Computed values

Formula; Symmetry; System; Functional; Workfunction [eV]; experimental value
rock-salt TiN; -; (0 0 1)-oriented surface, 8.4 Å thin film; AM05; 2.61; TiN (Fm-3m): work function = 4.7 eV
awaruite (Ni3Fe); -; (1 1 1)-oriented surface, 4.1 Å thin film; DFT-PBE; 4.96; -
orthorhombic WP2; Cmc21; (0 1 0)-oriented surface, 11.1 Å thin film; revPBE; 4.78; -
Au; Im-3m; (111) surface, 8.4 Å film; DFT-PBEsol; 5.05; Au (Fm-3m): work function = 5.3 eV (single crystal, (111) face)
CuPt-ordered Ga2AsSb; R3m; (11-20) surface, 6.3 Å film; DFT-PBEsol; 4.80; -
tetragonal SrAl4; I4/mmm; (1 0 0)-oriented surface, 6.6 Å thin film; DFT-r2SCAN; 3.92; SrAl4 (body-centred tetragonal, I4/mmm): work function = 3.05 eV (film, (001) face, UPS secondary electron cutoff)
orthorhombic ordered PtGe0.5Si0.5; Pmn21; (1 0 0)-oriented surface, 5.4 Å thin film; RPBE; 4.62; -
TiSi2-type TiGe2; -; (0 1 0)-oriented surface, 10.7 Å thin film; DFT-PBE; 4.54; -